1. ScTaFe$_4$ in F$\bar{4}$3m, No. 216, neutral C$_{\mathrm{i}}$ center, 24-atom supercell: HSE06 electronic density of states near the Fermi level (within about 0.4 eV) 0.381 states/eV per atom, spin polarization P close to the Fermi level 13.78 %, total magnetic moment per cell 32.29 μ_B, maximum local spin moment 2.951 μ_B
2. GeCu$_2$O$_4$ in C2/c, No. 15, Zn$_{\mathrm{Ge}}$ center, 1/4 substitution: MGGAC total magnetic moment per cell 0.009 μ_B, maximum local spin moment 0.582 μ_B
3. ZrPdBi in Pmma, No. 51: rev-vdW-DF2 calculated band gap 0.0 eV
4. Ca$_2$SnO$_4$ in I4/mmm, No. 139: PBEsol0 calculated band gap 5.2 eV [experimental value: Ca2SnO4 (Pbam): band gap = 5.05 eV]
5. Au2CuZrTe4 in Fmm2: r²SCAN+rVV10 electronic density of states near the Fermi level (within about 0.4 eV) 0.580 states/eV per atom
6. Pb$_4$GeTe$_5$ in I4, No. 79, (100) facet, 15.0 Å thick film: AM05 valence band maximum below the vacuum level 4.6 eV
7. YNp$_3$H$_8$ in Pm$\bar{3}$m, No. 221: r2SCAN (remark: doubtful: the cells may be in different spin or electronic states, so their differences needn't come from the stated change) total magnetic moment per atom 1.2 Bohr magnetons per atom
8. alpha-PbO2-type GeO2 in Pbcn: LDA (VWN) calculated widest gap in the density of states around E$_F$ 2.035 eV, calculated energy gap between occupied and unoccupied states 2.035 eV [experimental value: GeO2 (rutile, P42/mnm): band gap = 4.6 eV (single crystal, spectroscopic ellipsometry)]
9. Hf$_3$ZrIn$_3$ in P6$_3$/m, No. 176, (0001) facet, 10.0 Å thick film: HISS calculated band gap 0.0 eV
10. Au$_5$Cu$_7$ in C2/m, No. 12: BEEF-vdW electronic density of states near the Fermi level (within about 0.4 eV) 0.279 states/eV per atom
11. Hf$_2$Zr$_2$P$_3$O in Cmmm, No. 65: PBEsol electronic density of states near the Fermi level (within about 0.4 eV) 0.493 states/eV per atom, energy of mixing ΔE$_{mix}$ (reference states: Zr$_4$P$_3$O and Hf$_4$P$_3$O, both in space group Cmmm) -9.147 meV per atom
12. ordered In$_{0.75}$Ga$_{0.25}$Te$_{0.5}$Se$_{0.5}$ in P3m1, No. 156, neutral V$_{\mathrm{Se}}$ center (site 1 of 4), 48 atoms per supercell, pure elements as reference: HSE06+D3(BJ) (remark: doubtful: it includes the strain energy of another functional's geometry) E$_{form}$ 3.2 eV
13. Hf5CuPb3 in P63/mcm, Ta substituting for Hf (8-fold site), 10% Ta: HISS electronic density of states near the Fermi level (within about 0.4 eV) 0.550 states/eV per atom
14. TaVMo, film, in (100) orientation,, thickness t ≈ 8 Å (ordered-cell indices), Ti substitution at the outermost V sites: PBEsol work function Φ 3.9 eV
15. RbHI$_2$ in I4/mcm, No. 140: r²SCAN-L calculated band gap 4.0 eV
16. CoCuAl$_2$ in Fm$\bar{3}$m, No. 225, (110) facet, 8.2 Å thick film: PBEsol work function Φ 4.8 eV